Computed values

crystal & symmetry & system & functional & remark & result & measured \\
\hline
ZnTcF6 & R-3 & - & r2SCAN meta-GGA & - & net moment 0.38 μB per atom & - \\
Hg3AsSeBr & P3 & - & r²SCAN+rVV10 & - & density 7.86 g/cm³; energy above competing phases 44 meV/atom; cohesive energy 1.80 eV/atom & - \\
RhBaSbF & P4/nmm & face: (0 0 1) & r²SCAN, with faces that PET-OMat relaxed and DFT didn't & - & formation energy of a 5 nm particle, from slabs that a learned potential alone relaxed -1.990 eV per atom & - \\
r-BS & R-3m & - & r2SCAN meta-GGA & - & net moment 0.00 μB per atom & - \\
BiYLi2I6 & P2_1/m & - & r²SCAN+D4 & - & density 4.74 g/cm³; energy above competing phases 46 meV/atom & - \\
Fe2Ca3O5 & C2 & - & r²SCAN+U & - & volume 12.3 Å³ per atom & - \\
InNaTe2 & I-42d & - & a fit to the RPA's screening (on r²SCAN's bands) & - & inverse range of the screening 1.06 Å⁻¹ & - \\
BaHfF6 & R-3 & - & r2SCAN meta-GGA & - & volume 14.8 Å³ per atom & - \\
NiCuF5 & C2 & element: Cu & r²SCAN+U+V (U and V by linear response) & - & largest moment of an atom by r2SCAN+U+V 1.73 μB & - \\
KHCl2 & P63/mmc & - & rev-vdW-DF2 & - & energy of formation -1.25 eV per atom & - \\
SiNHCl7 & P1 & - & r²SCAN+rVV10 & - & volume 24.3 Å³ per atom & - \\
Cu2Ni6O9H2 & C2/m & - & r²SCAN+rVV10 & - & density 6.29 g/cm³; energy above competing phases 24 meV/atom; cohesive energy 4.66 eV/atom & - \\
CoCa2TeO6 & P2_1/c & - & r2SCAN meta-GGA & - & energy of formation -2.15 eV per atom & - \\
Ba2AsO & I4/m & - & HSE06 hybrid DFT & - & calculated least direct gap 1.70 eV & - \\
MnInO3 & P63cm & - & r2SCAN meta-GGA & - & energy of formation -1.97 eV per atom & - \\
CuBiS2 & R-3m & - & r2SCAN meta-GGA & - & density 7.04 g/cm³; energy above competing phases 141 meV/atom; cohesive energy 3.24 eV/atom & CuBiS2 (emplectite, Pnma): density 6.393 g/cm³ (single crystal, X-ray density, X-ray diffraction) \\
SbNS2Cl6 & Immm & - & r²SCAN+rVV10 & - & calculated band gap 1.81 eV & - \\
Na2TeO3 & Cmc21 & - & HSE06 hybrid DFT & - & calculated least direct gap 4.79 eV & - \\
hexagonal Laves phase Mg2Ca & - & - & r2SCAN meta-GGA & - & density 1.74 g/cm³; energy above competing phases -54 meV/atom; cohesive energy 1.97 eV/atom; states at Fermi level 0.57 per eV per atom & - \\
YBr3 & P6_3/mmc & - & r²SCAN+D4 & - & energy of formation -2.02 eV per atom & YBr3 (R-3): formation enthalpy -845.6 kJ/mol, or -2.191 eV/atom (298 K, solution calorimetry in 4 N HX) \\
TaScSrBaO6 & I-4 & - & HSE06 hybrid DFT & - & net moment 0.00 μB per atom & - \\
Ag3K5F12 & P-1 & - & r2SCAN meta-GGA & the magnetic order is undecided & largest atomic moment 0.56 μB; size of the spin polarisation at Fermi level 35 % & - \\
Al2Ti6H & P-3m1 & - & r2SCAN meta-GGA & - & density 4.25 g/cm³; energy above competing phases 9 meV/atom; cohesive energy 4.53 eV/atom; states at Fermi level 0.59 per eV per atom & - \\
UCaBa2O6 & Fm-3m & - & r2SCAN meta-GGA & - & energy of formation -3.37 eV per atom & UCaBa2O6 (perovskite type): formation enthalpy -3295.8 kJ/mol, or -3.4159 eV/atom (298.15 K, solution calorimetry) \\